Rb₂KYF₆ (space group #148); HSE06; theoretical least direct gap: 8.62 eV
Rb₂Ag₂HfS₄ (space group #21); r2SCAN+rVV10; density: 4.77 g/cm³; energy above competing phases: 14 meV/atom; cohesive energy: 4.19 eV/atom
ordered Cs₀.₇₅Na₀.₂₅Sn (space group #15); PBE; magnetic moment: 0.00 μB per atom
Fe5O8 (space group C2/m); r2SCAN; volume: 10.4 Å³ per atom
K₂Cd₂InP₃ (space group #38); HSEsol; magnetic moment: 0.00 μB per atom
Na₂HgHfF₈ (space group #82); HSE06; theoretical band gap: 5.62 eV
Sc₂IBr₂ (space group #12); HSEsol; theoretical band gap: 1.00 eV
NaAlO2 (space group P63/mmc); r2SCAN; formation energy: -2.77 eV per atom; vs measured: NaAlO2 (Pna21): formation enthalpy -273 kcal/mol (298 K)
Pt₃Bi (space group #221); PBE; magnetic moment: 0.00 μB per atom
Sr₃Mg₃Sb₄ (space group #220); r2SCAN; volume: 30.5 Å³ per atom
Cs₂SnI₂Br₄ (space group #139); r2SCAN; shear modulus: 6 GPa; Young's modulus: 15 GPa
MnVAsO₆ (space group #149); r2SCAN+U; theoretical band gap: 0.36 eV
PbSn3 (space group P-6m2); PBEsol; magnetic moment: 0.00 μB per atom
SnS₂ (tin disulfide) (space group #82); r2SCAN; density: 2.43 g/cm³; cohesive energy: 3.44 eV/atom; vs measured: SnS2 (P-3m1): cohesive energy 3.49 eV per atom (heats of formation); SnS2 (berndtite, P-3m1): density 4.5 g/cm³ (synthetic)
CaAl₂O(BO₃)₂ (space group #167); HSE06; formation energy: -2.97 eV per atom
PbLa2ReO6 (space group C2), no spin; r2SCAN; formation energy: -2.58 eV per atom
Cs2LuInCl6 (space group Fm-3m); r2SCAN; density: 3.63 g/cm³; energy above competing phases: 26 meV/atom; cohesive energy: 3.77 eV/atom
CsCl-type LiHg (space group #221); r2SCAN; volume: 17.9 Å³ per atom; vs measured: volume 17.76 Å³/atom (diffraction)
AlAsO₄ (aluminum arsenate) (space group #30); r2SCAN; theoretical band gap: 2.68 eV
MnCuP (space group #131); r2SCAN+rVV10; density: 5.79 g/cm³; energy above competing phases: 19 meV/atom; cohesive energy: 4.09 eV/atom
Cs2Ni(PO4)(OH) (space group Cc); r2SCAN+U (remark: the magnetic order is undecided); magnetic moment: 0.20 μB per atom
Na₂CdSe₂ (space group #60); HSE06; theoretical least direct gap: 2.35 eV
BaMg(CO₃)₂ (barium magnesium carbonate) (space group #167), spin-unpolarized; r2SCAN; volume: 12.2 Å³ per atom; vs measured: BaMg(CO3)2 (R32): volume 12.21 Å³/atom (diffraction)
Cs4AgI3 (space group Pm-3m); r2SCAN+rVV10; density: 3.80 g/cm³; cohesive energy: 2.59 eV/atom